Task: estimate the HSE06@PBE result for cubic PbZrO3 in Pm-3m (started as Pmmm).
Answer: calculated direct band gap 3.498 eV

Task: estimate the WC result for ordered Mg0.5Zn0.5O in P3m1 ((0001) plane strained biaxially by +1%).
Answer: calculated direct band gap 1.627 eV
In experiments on Mg0.5Zn0.5O (alloy, P63mc), the band gap is 4.5 eV (film).

Q: What does GW (G0W0 from PBE) give for AlBN2 in R3m (+2% biaxial strain in the (0001) plane)?
A: The calculated direct band gap is 5.564 eV.

Q: What does GLLB-SC give for ordered Ge0.5Sn0.5Br2 in P4/nmm?
A: The calculated direct band gap is 2.361 eV.

Q: What does HSEsol give for marcasite-type RuAs2 (at p = 4 GPa)?
A: The calculated direct band gap is 1.429 eV.

Task: estimate the DFT (PBEsol) result for ordered BaZr0.5Ti0.5O3 in Fm-3m.
Answer: calculated direct band gap 2.364 eV

Task: estimate the HSE06@PBE result for BaSrHf2O6 in Fm-3m (-1% biaxial strain in the (111) plane).
Answer: calculated direct band gap 5.343 eV

Task: estimate the HSEsol result for ordered Cd0.375Zn0.625S in P3m1.
Answer: calculated direct band gap 2.198 eV